Simulation summary

ordered Mg0.5Zn0.5O [No. 46], +0.75% uniaxial strain along [010] | PBEsol | calculated smallest direct gap 1.731 eV; vs measured: Mg0.5Zn0.5O (alloy, P63mc): band gap 4.5 eV (film)